Simulation summary

| compound | symmetry | case | functional | calculated band gap [eV] | measured |
|---|---|---|---|---|---|
| Ta2O5 | Pmmn | - | revPBE | 2.37 | Ta2O5 (phase not stated): band gap = 4.0 eV |
| CoFe | Cmmm | (0 1 0) slab, 10.0 Å film | PW91 | 0.00 | bulk CoFe (phase not stated): band gap = 0 eV (metallic, no gap) |
| InB2N3 | R-3c | 2D sheet, 3 layers | r2SCAN | 2.54 | - |
| CdSc2O4 | R3m | - | PBEsol | 2.91 | - |
| InGa4P3As2 | R3m | - | PBE | 0.93 | - |
| Sr2HfZrO6 | I4/m | - | LDA | 3.73 | - |
| PbSn4Se5 | I4/mmm | - | LDA | 0.00 | - |
| ordered In0.5Ga0.5S | R3m | 2D sheet, 1 layer | HSE06@PBE | 2.85 | - |
| CdMnTe2 | P-3m1 | (11-20) slab, 4.1 Å film | PBEsol | 0.46 | bulk CdMnTe2 (alloy, F-43m): band gap = 2.2 eV (293 K, optical absorption edge) |
| Na2Ag4S3 | C2/m | - | rSCAN | 0.15 | - |
| Ba2PCl | R-3m | (11-20) slab, 4.6 Å film | HSE06@PBE | 1.92 | - |
| galena (PbS) | - | (0 0 1) slab, 8.8 Å film | HSE06 | 1.43 | bulk PbS (Fm-3m): band gap = 0.41 eV (direct) |